First-principles data

We ran PBE on TlInAsBr [Fmmm] and found that its atomic volume is 32 Å3/atom.
When Bi₂Sb [C2/m] (ε_[001] = +2%, uniaxial) is calculated with PBEsol, the strain energy per atom is 0.499 meV/atom and the uniaxial stress (+ tensile, − compressive) is 0.152 GPa.
When CuPt-type GaAs₀.₅Sb₀.₅ (fixed Al₂AsSb cell) is calculated with PBEsol, the lowest q = 0 optical phonon frequency ν_opt (minus sign if imaginary) is 48.58 cm^-1.
We ran GFN1-xTB (tight binding) on MoSSe [P6₃mc] (remark: doubtful: it relaxed to a cell whose proportions differ from the given one's by over 8%) and found that its hole effective mass mh* harmonically averaged over directions is 1.289 mₑ.
When CaCo₂Ge₂ [I4/mmm] is calculated with PBE, the lattice parameter a is 3.966 Å, the unit-cell edge length c is 10.35 Å, the ρ_calc is 6.187 g/cm3 and the average nearest-neighbor distance is 2.489 Å. In the lab, it shows a = 4, c = 10.33 Å.
When a nanosheet of ZrSSe (in-plane strain: +3%, biaxial) is calculated with PBEsol, the computed lowest direct band-gap energy E_dir is 1.250 eV.
We ran PBE0 on ordered Mg₀.₇₅Zn₀.₂₅O [Cmmm] and found that its computed band gap is 6.0 eV.
We ran rSCAN on MgCdSn2O6 [R3] (+2% biaxial strain in the (0001) plane) (remark: doubtful) and found that its hole effective mass mh* harmonically averaged over directions is 2.261 mₑ.
When AuBiP₂O₇ [C2] is calculated with PBE0@PBE, the computed lowest direct band-gap energy E_dir is 5.277 eV.
We ran PW91 on a nanosheet of indium(II) sulfide and found that its electron affinity is 4.8 eV.
We ran PBE on BaPbSn2O6 [Amm2] (+1% biaxial strain in the (001) plane) and found that its electron effective mass is 0.22 mₑ.
We ran optB88-vdW on Ca3AlN3 [P4/mmm] and found that its DOS near EF (about ±0.2 eV) is 0.339 states/eV per atom.
We ran LDA+SOC on germanium(II) sulfide [P6₃/mmc] and found that its DOS near EF (about ±0.2 eV) is 0.104 states/eV per atom.
When ordered W₀.₂₅Mo₀.₇₅N [P-6m2] ((0001) biaxial strain, ε = -3%) is calculated with PBE, the out-of-plane strain normal to (0001) is 1.678 %.
When BaSr₂Ti₂SnO₉ [P3m1] ((11-20) biaxial strain, ε = +3%) is calculated with PBE, the out-of-plane strain normal to (11-20) is -1.562 %.
We ran PBE+D3(BJ) on Al₄TeSe₂S [P3m1] and found that its elastic stiffness coefficient c13 is 9.90 GPa, its elastic stiffness coefficient c33 is 36.64 GPa and its elastic stiffness coefficient c44 is 9.01 GPa.
We ran PET-OMat-S (machine-learned potential) on FeCo₃B₄ [Pm] and found that its compression modulus is 291 GPa.
We ran GW (G0W0@LDA) on tetragonal lead(II) titanate (+1.6% [110] uniaxial strain, lateral dimensions fixed) and found that its computed band gap is 3.2 eV.
We ran PBEsol on GdPd₃ [Pm-3m] ((110) biaxial strain, ε = -0.8%) (remark: doubtful) and found that its DOS near EF (about ±0.2 eV) is 0.444 states/eV per atom and its spin polarisation near the Fermi level is -2.67 %.
When MgZn5O6 [Cm] (+1.6% biaxial strain in the (001) plane, other dimensions held) is calculated with LDA, the hole effective mass mh* harmonically averaged over directions is 0.534 mₑ, the strain energy per atom is 5.957 meV/atom and the mean in-plane stress σ∥ (positive = tensile) is 4.974 GPa.
When ordered PbS₀.₅Se₀.₅ [R-3m] (+1.5% biaxial strain parallel to (0001), zero out-of-plane strain) is calculated with PET-MAD-S 1.6 (machine-learned potential) (remark: without LO-TO splitting), the top zone-centre optical mode is 181 cm^-1.
We ran PBEsol on VTaGe2Si2 [C2] and found that its ρ_calc is 8.354 g/cm3, its average nearest-neighbor distance is 2.544 Å, its lattice parameter a is 4.744 Å, its length of lattice vector b is 8.408 Å, its unit-cell edge length c is 4.922 Å and its interaxial angle β in the conventional cell is 118.7 °.
We ran MACE-MPA-0 (machine-learned potential) on Ge2HfTiO6 [Pmm2] and found that its atomic volume is 14 Å3/atom.
When ScRuNi₂O₆ [R3] is calculated with PBE (remark: not the ground state), the ΔEf is -1.5 eV per atom.
When K2SnAs2 [Ibam] is calculated with PBEsol, the electron effective mass is 0.16 mₑ.
When SrPt2As2 [P4/nmm] (-3% biaxial strain in the (001) plane) is calculated with PBEsol, the DOS near EF (about ±0.2 eV) is 0.462 states/eV per atom, the strain energy per atom is 12.48 meV/atom and the mean in-plane stress σ∥ (positive = tensile) is -3.323 GPa.
When a nanosheet of Ge₂PBr (in-plane strain: -2%, biaxial) is calculated with MACE-MPA-0 (machine-learned potential), the lowest q = 0 optical phonon frequency ν_opt (minus sign if imaginary) is -33.01 cm^-1.
When NiZnCr₃O₈ [Cmc2₁] is calculated with r2SCAN, the total magnetic moment per atom is 0.3 μ_B/atom.
We ran PBE on Sc2Ge2Te5 [P-3m1] (+1.2% biaxial strain in the (0001) plane) and found that its computed band gap is 0.7 eV.
We ran PET-MAD-S 1.6 (machine-learned potential) on silver sulfobromide [R3] and found that its elastic stiffness coefficient c44 is 8.97 GPa, its Voigt-Reuss-Hill Poisson ratio ν_VRH is 0.393, its polycrystalline longitudinal sound velocity is 2.813 km/s, its polycrystalline shear wave velocity is 1.181 km/s and its elastic-constant Debye temperature TD is 140.2 K.
When CsCl-type AuZn is calculated with PBE, the lattice parameter a is 3.189 Å, the ρ_calc is 13.43 g/cm3, the average nearest-neighbor distance is 2.762 Å, the min. Zn–1NN distance is 2.762 Å and the longest Zn bond length in the first coordination shell is 2.762 Å. Experiment gives AuZn (Pm-3m) a = 3.15 Å (β' cP2).
When Hf₂Nb₂Si₃Ge [Pm] is calculated with SevenNet-l3i5 (machine-learned potential), the G_Hill is 65.73 GPa and the E_Hill is 172.7 GPa.